{"compound": "CsRb3Se2", "space_group": "P-4m2", "method": "SevenNet-l3i5 (machine-learned potential)", "remark": "without LO-TO splitting", "ω_max(Γ) [cm⁻¹]": 99}
{"compound": "cinnabar-type cadmium telluride", "system": "biaxially strained by +2.4% in the (10-10) plane", "method": "DFT-LDA", "remark": "without LO-TO splitting", "ω_max(Γ) [cm⁻¹]": 165, "experiment": "unstrained CdTe (F-43m): highest zone-centre phonon 141 cm⁻¹ (Raman scattering)"}